Calculated properties

formula  space group  case  functional  remark  volume [Å³/atom]  measured
Al7 Pt1 Ti4  Pmmm, No. 47  -  r²SCAN  -  16  -
C2 K1 La1 O6  Cm, No. 8  (001) biaxial strain, ε = -1.5%  PET-MAD-S 1.6 (machine-learned potential)  -  13  -
Cu1 F4 Sb1  R-3m, No. 166  -  r²SCAN  -  13  -
Mo1 Si4 Ti1  Amm2, No. 38  -  GGA-PBEsol  -  14  -
Mg1 O2 Sn1  P4mm, No. 99  -  MACE-MPA-0+D3(BJ) (machine-learned potential)  -  17  -
Ca1 Pb1 Te2  P4/mmm, No. 123  (001) biaxial strain, ε = +0.8%  LDA  -  32  -
Pt4 S3 Se5  P3m1, No. 156  (0001) biaxial strain, ε = -2.4%  rev-vdW-DF2  -  20  -
Mo4 S5 Se1 Te2  P3m1, No. 156  under 1 GPa pressure  PBE+D3(BJ)  -  19  -
S1 Sn2 Te1  P4/mmm, No. 123  -  CHGNet 0.3.0 (machine-learned potential)  -  29  -
CuAu-I-type Ga2SbAs  -  (100) biaxial strain, ε = +0.8%  optB88-vdW  -  28  -
Cd1 Mg1 S2  R3m, No. 160  (10-10) biaxial strain, ε = +3%  MACE-MPA-0 (machine-learned potential)  -  25  -
rock-salt sodium bromide  Fm-3m, No. 225  -  PET-MAD-S 1.6 (machine-learned potential)  -  26  volume 26.65 Å³/atom (305 K, diffraction)
Al1 In3 N4  Pm, No. 6  -  GGA-PBEsol  -  14  -
NiAs-type nickel monoantimonide  -  -  GGA-PBEsol  -  17  volume 17.28 Å³/atom (diffraction)
Mo3 S7 Se1 W1  P3m1, No. 156  -  GFN1-xTB (tight binding)  doubtful: it relaxed to a cell whose proportions differ from the given one's by over 8%  18  -
1T-platinum ditelluride  -  uniaxial [0001] strain of +3%  r²SCAN+rVV10  -  26  unstrained PtTe2 (P-3m1): volume 24.43 Å³/atom (diffraction)